crystal	symmetry	system	theory	result	experimental value
orthorhombic Ge1 Si7 Sn2	Imm2	-	r2SCAN meta-GGA	lattice parameter a 4.009 angstrom; b-axis lattice constant 4.014 angstrom; c-axis length 28.54 angstrom; density 3.664 g/cc; average nearest-neighbor distance ⟨d<sub>NN</sub>⟩ 2.428 angstrom	-
Ni3Ag3Sn2	R3m	-	DFT (PBE)	lattice parameter a 4.470 angstrom; c-axis length 22.43 angstrom; density 9.462 g/cc; average nearest-neighbor distance ⟨d<sub>NN</sub>⟩ 2.681 angstrom	-
orthorhombic Ge1 Ni2 Si1	Pmc2<sub>1</sub>	+1% biaxial strain in the (010) plane	DFT (PBEsol)	lattice parameter a 3.455 angstrom; b-axis lattice constant 5.568 angstrom; c-axis length 5.232 angstrom; density 7.198 g/cc; average nearest-neighbor distance ⟨d<sub>NN</sub>⟩ 2.298 angstrom; smallest first-neighbour distance of germanium 2.323 angstrom	-
OsGa3	P42/mnm	-	r2SCAN meta-GGA	lattice parameter a 6.485 angstrom; c-axis length 6.784 angstrom; density 9.300 g/cc; average nearest-neighbor distance ⟨d<sub>NN</sub>⟩ 2.453 angstrom	-
CdZn5O6	Cm	+2% uniaxial strain along [100]	DFT (PBE)	lattice parameter a 12.53 angstrom; b-axis lattice constant 3.316 angstrom; c-axis length 7.875 angstrom; density 5.620 g/cc; average nearest-neighbor distance ⟨d<sub>NN</sub>⟩ 2.017 angstrom; smallest first-neighbour distance of oxygen 1.976 angstrom	-
hexagonal In2 S1 Se1	P6<sub>3</sub>mc	at 2 GPa	PBE+D3(BJ)	lattice parameter a 3.895 angstrom; c-axis length 16.03 angstrom; density 5.370 g/cc; average nearest-neighbor distance ⟨d<sub>NN</sub>⟩ 2.575 angstrom; smallest first-neighbour distance of sulfur 2.532 angstrom; longest S bond length in the first coordination shell 2.532 angstrom	-
HoAgSe2	I41/amd	-	DFT (PBEsol)	lattice parameter a 5.600 angstrom; c-axis length 11.73 angstrom; density 7.774 g/cc; average nearest-neighbor distance ⟨d<sub>NN</sub>⟩ 2.801 angstrom	HoAgSe2 (tetragonal, AgYbS2 type, I41md): density = 7.42 g/cm³ (X-ray)
AgCu2Sn	P3m1	-	DFT (PBE)	lattice parameter a 4.515 angstrom; c-axis length 11.17 angstrom; density 8.930 g/cc; average nearest-neighbor distance ⟨d<sub>NN</sub>⟩ 2.695 angstrom	-
rhombohedral Ag1 Mn4 O8	R-3m	+2.4% uniaxial strain along [11-20]	DFT (PBEsol)	lattice parameter a 5.671 angstrom; c-axis length 16.89 angstrom; density 4.757 g/cc; average nearest-neighbor distance ⟨d<sub>NN</sub>⟩ 1.946 angstrom; smallest first-neighbour distance of silver 2.439 angstrom; longest Ag bond length in the first coordination shell 2.464 angstrom	-
W3CrCu2B	Fd-3m	-	DFT (PBE)	lattice parameter a 11.31 angstrom	-
tetragonal Al2 Fe1 La3 O9	P4/mmm	+2% biaxial strain in the (110) plane	DFT (PBEsol)	lattice parameter a 3.788 angstrom; c-axis length 11.62 angstrom; density 6.684 g/cc; average nearest-neighbor distance ⟨d<sub>NN</sub>⟩ 2.048 angstrom; smallest first-neighbour distance of aluminum 1.894 angstrom; longest Al bond length in the first coordination shell 1.924 angstrom	-
ThPd2Si2	I4/mmm	+0.8% biaxial strain in the (001) plane	r2SCAN meta-GGA	lattice parameter a 4.253 angstrom; c-axis length 9.936 angstrom; density 9.261 g/cc; average nearest-neighbor distance ⟨d<sub>NN</sub>⟩ 2.591 angstrom; smallest first-neighbour distance of silicon 2.369 angstrom; longest Si bond length in the first coordination shell 2.492 angstrom	-
zinc-blende AlP	-	-	DFT (PBE)	lattice parameter a 5.506 angstrom; density 2.307 g/cc; average nearest-neighbor distance ⟨d<sub>NN</sub>⟩ 2.384 angstrom; smallest first-neighbour distance of aluminum 2.384 angstrom; longest Al bond length in the first coordination shell 2.384 angstrom	a = 5.467 Å (300 K), density = 2.4 g/cm³ (cubic, 300 K)
trigonal As1 In2 Sb1	P3m1	-	r2SCAN meta-GGA	lattice parameter a 4.468 angstrom; c-axis length 7.363 angstrom; density 5.562 g/cc; average nearest-neighbor distance ⟨d<sub>NN</sub>⟩ 2.700 angstrom	-
monoclinic Ba1 S2 Sn1	P2<sub>1</sub>/c	+2% biaxial strain in the (010) plane	DFT-LDA	lattice parameter a 6.114 angstrom; b-axis lattice constant 11.73 angstrom; c-axis length 6.267 angstrom; density 4.774 g/cc; average nearest-neighbor distance ⟨d<sub>NN</sub>⟩ 2.666 angstrom; smallest first-neighbour distance of sulfur 2.518 angstrom	Ba1 S2 Sn1 (monoclinic, P21/c): a = 6.092, b = 12.162, c = 6.246 Å (P21/c setting, powder XRD, on the paper's own axes); unstrained Ba1 S2 Sn1 (monoclinic, P21/c): density = 4.6298 g/cm³ (from X-ray cell)
orthorhombic Cl1 Cs1 I2 Sn1	Pmmm	-	DFT (PBE)	lattice parameter a 4.660 angstrom; b-axis lattice constant 5.533 angstrom; c-axis length 8.514 angstrom; density 4.091 g/cc; average nearest-neighbor distance ⟨d<sub>NN</sub>⟩ 3.232 angstrom	-
monoclinic Fe3 Ge2 Mg1 O8	C2/m	-	PBE+U	lattice parameter a 10.56 angstrom; b-axis lattice constant 6.123 angstrom; c-axis length 5.142 angstrom; angle between the a and c axes of the conventional cell 90.10 degrees	-
tetragonal Gd1 Na1 O2	I4<sub>1</sub>/amd	-	DFT (PBE)	lattice parameter a 4.677 angstrom; c-axis length 10.63 angstrom; density 6.061 g/cc; average nearest-neighbor distance ⟨d<sub>NN</sub>⟩ 2.342 angstrom; smallest first-neighbour distance of oxygen 2.336 angstrom; longest O bond length in the first coordination shell 2.361 angstrom	a = 4.661, c = 10.519 Å (diffraction)
CaMn2B2O7	R32	-	PBE+U	lattice parameter a 5.017 angstrom; c-axis length 24.69 angstrom	-
tetragonal Cu1 Mn1 Sb1	I-4m2	-	DFT (PBEsol)	lattice parameter a 4.243 angstrom; c-axis length 5.939 angstrom; density 7.462 g/cc; average nearest-neighbor distance ⟨d<sub>NN</sub>⟩ 2.589 angstrom; smallest first-neighbour distance of copper 2.589 angstrom; longest Cu bond length in the first coordination shell 2.589 angstrom	-
rhombohedral Ag2 Ba3	R-3	-1% uniaxial strain along [11-20]	DFT (PBEsol)	lattice parameter a 10.31 angstrom; c-axis length 19.04 angstrom; density 5.382 g/cc; average nearest-neighbor distance ⟨d<sub>NN</sub>⟩ 3.235 angstrom; smallest first-neighbour distance of barium 3.339 angstrom; longest Ba bond length in the first coordination shell 4.046 angstrom	-
monoclinic C6 Hf5 Nb1	C2/m	-1% biaxial strain in the (001) plane	r2SCAN meta-GGA	lattice parameter a 16.75 angstrom; b-axis lattice constant 3.223 angstrom; c-axis length 5.658 angstrom; density 12.17 g/cc; average nearest-neighbor distance ⟨d<sub>NN</sub>⟩ 2.277 angstrom; smallest first-neighbour distance of carbon 2.258 angstrom	-
In8HfSiO16	P-1	at 6 GPa	DFT (PBEsol)	lattice parameter a 6.377 angstrom; b-axis lattice constant 6.339 angstrom; c-axis length 8.537 angstrom; density 6.995 g/cc; average nearest-neighbor distance ⟨d<sub>NN</sub>⟩ 1.984 angstrom; mean bond length between the Hf site and its 2 nearest neighbours 2.006 angstrom	-
SrPbTi2O6	P4/mmm	-	DFT (PBEsol)	lattice parameter a 3.908 angstrom; c-axis length 7.822 angstrom; density 6.765 g/cc; average nearest-neighbor distance ⟨d<sub>NN</sub>⟩ 2.111 angstrom	-